Simulation summary

Within r2SCAN+D4, 2H-aluminum nitride (at 6 GPa) (remark: without LO-TO splitting) is found to have an ω_max(Γ) of 767 cm^-1. Measurements on AlN (F-43m) find a highest zone-centre phonon of 646 cm⁻¹ (film, infrared spectroscopic ellipsometry).
YAlO3 (space group R-3c) (+0.5% biaxial strain in the (0001) plane) was studied in PBE, where its calculated bandgap energy equals 5.07 eV.